With r2SCAN, we obtain for Ca₂NaN [P6₃/mmc, #194] a V/N of 27 Å3/atom.

Calculations on BiAuCaKRb [P4/nmm, #129] with r2SCAN yield a V/N of 43 Å3/atom.

Calculations on Ta₂O₁₁Se₂ [R-3m, #166] with r²SCAN+rVV10 yield a V/N of 14 Å3/atom.

Calculations on CdSrC₄ [Fmmm, #69] with r2SCAN yield a V/N of 16 Å3/atom.

Calculations on LiNiZn2 [Fm-3m] with r2SCAN yield a V/N of 12 Å3/atom.

Calculations on CsNO₂ [Amm2, #38] with r²SCAN+rVV10 yield a V/N of 20 Å3/atom.

With PBEsol, we obtain for FrHBr2 [C2/m] a V/N of 33 Å3/atom.

Calculations on BiCd₄O₁₀B₃ [Cm, #8] with HSE06 yield a V/N of 12 Å3/atom. In experiments on it, the volume is 12.21 Å³/atom (293 K, diffraction).

With r2SCAN, we obtain for Sn₃Pt₇Se₁₂ [Pm, #6] a V/N of 24 Å3/atom.

With r2SCAN, we obtain for InNaS₂ [R-3m, #166] a V/N of 21 Å3/atom. In the lab, it shows a volume of 20.76 Å³/atom (diffraction).

Calculations on In₆Ba [Cmmm, #65] with r2SCAN yield a V/N of 30 Å3/atom.

With r2SCAN, we obtain for ZrCdTeO₆ [P312, #149] a V/N of 13 Å3/atom.

Calculations on ZnF₂ [Fm-3m, #225] with r²SCAN+U yield a V/N of 10 Å3/atom. Experimentally, ZnF2 (P42/mnm) has a volume of 11.55 Å³/atom (diffraction).

Calculations on Al₃InSb₄ [I-42m, #121] with r²SCAN+rVV10 yield a V/N of 30 Å3/atom.

Calculations on Ru₂CeP₂ [I4/mmm, #139] with r2SCAN yield a V/N of 16 Å3/atom.

With r2SCAN, we obtain for In₂Se₂S [I4₁md, #109] a V/N of 34 Å3/atom.

Calculations on Zr₂Ba₃Te₂S₅ [I4/mmm, #139] with r²SCAN+rVV10 yield a V/N of 29 Å3/atom.

With r2SCAN, we obtain for TlPt₃As [P4mm, #99] a V/N of 19 Å3/atom.

With r2SCAN, we obtain for full-Heusler MnCo₂Si a V/N of 11 Å3/atom. In experiments on it, the volume is 11.09 Å³/atom (diffraction).

Calculations on CuNdOTe [P4/nmm, #129] with r2SCAN yield a V/N of 20 Å3/atom.

Calculations on MoSe₂O₇ [C2, #5] with r²SCAN+rVV10 yield a V/N of 15 Å3/atom.

Calculations on Te3SeO8 [P21] with HSE06+D3 yield a V/N of 14 Å3/atom. In the lab, Te3SeO8 (P-1) shows a volume of 14.64 Å³/atom (diffraction).

Calculations on H₃F₅O [P1, #1] (spin polarization neglected) with r²SCAN+rVV10 yield a V/N of 11 Å3/atom.

With r²SCAN+rVV10, we obtain for Li₂SeCl₆ [P-31m, #162] a V/N of 21 Å3/atom.